YNbO4 (P21), -2% biaxial strain in the (001) plane by r2SCAN → maximum distance from O to its first-shell neighbors 2.416 Å, strain along the (001) plane normal 1.728 %
TaNbN2 (P-6m2) by PET-MAD-S 1.6 (machine-learned potential) → cell volume per atom 11 A^3/atom
tetragonal RbLaTi2S6 (P4/mmm) by PBEsol → cell volume per atom 21 A^3/atom
trigonal Pb3Hg2ZnTe6 (P3m1) by PET-MAD-S 1.6 (machine-learned potential) → formation energy -0.3 eV/atom
Co2Ni2As3P (Pmm2) by PBEsol → lattice parameter a 3.518 Å, b 4.922 Å, length of lattice vector c 6.065 Å, density ρ 7.764 g/cm3, mean nearest-neighbor separation 2.327 Å, minimum first-shell coordination distance d_min of Ni 2.347 Å
orthorhombic VNbO4 (Pmma) by MACE-MPA-0 (machine-learned potential) → cell volume per atom 19 A^3/atom
monoclinic Ti6CN5 (P2/m), +3% strain along [010], no Poisson relaxation by LAK (remark: doubtful: the average over energy may be far from the value at the Fermi level itself, and can even change the other way) → D(E) averaged from about 0.4 eV below to about 0.4 eV above E_F 0.396 states/eV per atom
antifluorite dimagnesium plumbide, +3% strain along [001], no Poisson relaxation by PBEsol → mean nearest-neighbor separation 2.987 Å, minimum first-shell coordination distance d_min of Mg 2.987 Å, maximum distance from Mg to its first-shell neighbors 2.987 Å
10H-carborundum (P3m1) by PBE0@PBE → computed direct gap E_g,dir 4.823 eV [experiment: SiC (3C, F-43m): smallest direct gap 6.0 eV (298 K)]
trigonal Si6GeC5 (P31m), -1% biaxial strain parallel to (0001) by HSE06@PBE → computed direct gap E_g,dir 2.191 eV
cubic Ta2MoLi (Fm-3m) by r2SCAN → formation energy 0.2 eV/atom
hexagonal Ru7B3 (P63mc), -2% biaxial strain parallel to (10-10) by PBEsol → cell volume per atom 11 A^3/atom [experiment: unstrained Ru7B3 (P63mc): volume 11.37 Å³/atom (diffraction)]
tetragonal LuIn2Ga (P4/mmm), [100] axis strained uniaxially by +0.8% by RPBE (remark: doubtful) → E_strain 0.322 meV per atom
rhombohedral ordered Cd0.2Zn0.8S0.8Se0.2 (R3m), [1-100], [0001] shear strain component = +4.5% by PBE → hole effective mass m_h* harmonically averaged over directions 0.414 m₀, E_strain 3.076 meV per atom, shearing stress (τ) 1.000 GPa
orthorhombic ordered Ni2Ge0.25Si0.75 (Imm2), pressure: 6 GPa by PBEsol → D(E) averaged from about 0.4 eV below to about 0.4 eV above E_F 0.493 states/eV per atom
tetragonal Ca4PI5 (I4/mmm), fixed Ca4AsI5 cell by HSE06@PBE → computed band gap 3.0 eV
rhombohedral ordered K0.5Li0.5TaO3 (R32) by PBEsol → hole effective mass m_h* harmonically averaged over directions 2.216 m₀
monoclinic Ba2NiAlF9 (P21) by r2SCAN → largest on-site spin moment 1.750 μ_B
rhombohedral InGaO3 (R-3), [1-100] axis strained uniaxially by -0.8% by PBE → cell volume per atom 12 A^3/atom [experiment: unstrained InGaO3 (P63/mmc): volume 11.42 Å³/atom (diffraction)]
trigonal ordered Ga1.5Al0.5NP (P3m1) by PET-OMat-S (machine-learned potential) → Voigt–Reuss–Hill shear modulus 54.60 GPa, E_Hill 138.1 GPa, C11 165.9 GPa, C12 55.86 GPa, C13 52.18 GPa, C33 237.5 GPa
cubic manganese(II) orthosilicate (Mn2SiO4) (Fd-3m) by PET-OMat-S (machine-learned potential) (remark: not the ground state) → B_0 161 GPa [experiment: Mn2SiO4 (Pnma): bulk modulus 129 GPa]
rock-salt magnesia, [110] axis strained uniaxially by +1.5% by rigid-ion Morse (force field) → E_strain 1.650 meV per atom, stress along the uniaxial loading direction (positive for tension) 3.661 GPa
orthorhombic YSc2N3 (Cmcm) by PBE (remark: without LO-TO splitting) → ω_max(Γ) 567 cm-1
ζ′-Au5Sn, -4.5% strain along [1-100], no Poisson relaxation by SCAN → D(E) averaged from about 0.2 eV below to about 0.2 eV above E_F 0.248 states/eV per atom
trigonal ordered W0.5Mo0.5S1.5Se0.5 (P3m1), +1% biaxial strain parallel to (0001) by PET-MAD-S 1.6+D3(BJ) (machine-learned potential) → cell volume per atom 19 A^3/atom
CrSi2 (I4/mmm) by MACE-MPA-0 (machine-learned potential) → cell volume per atom 12 A^3/atom [experiment: CrSi2 (P6422): volume 12.02 Å³/atom (diffraction)]
monoclinic AsAl2BN4 (Cm) by PBE+D3(BJ) → lowest q = 0 optical phonon frequency ν_opt (minus sign if imaginary) 96.57 cm-1
hexagonal ordered W0.5Mo0.5S2 (P-6m2), [0001] axis strained uniaxially by +1.2% by HSE06@PBE → computed band gap 1.4 eV [experiment: unstrained W0.5Mo0.5S2 (alloy, P63/mmc): band gap 1.4 eV (photoluminescence at ambient conditions)]
GeSc2TiO6 (R3), +2% biaxial strain in the (0001) plane by LDA → cell volume per atom 12 A^3/atom
AuSi2N3 (Cmc21), -1.2% biaxial strain in the (100) plane by PBEsol → average electron effective mass 1.47 m₀
tetragonal silicon dioxide (SiO2) (I4/mmm), pressure: 6 GPa by PBEsol → lattice parameter a 8.813 Å, length of lattice vector c 5.223 Å, density ρ 1.968 g/cm3, mean nearest-neighbor separation 1.590 Å, minimum first-shell coordination distance d_min of O 1.587 Å, maximum distance from O to its first-shell neighbors 1.596 Å [experiment: SiO2 (phase not stated) at ambient pressure: density 2.65 g/cm³ (crystalline)]
hexagonal LaHf3Bi5 (P-62m), pressure: 4.5 GPa by PBEsol → D(E) averaged from about 0.2 eV below to about 0.2 eV above E_F 0.481 states/eV per atom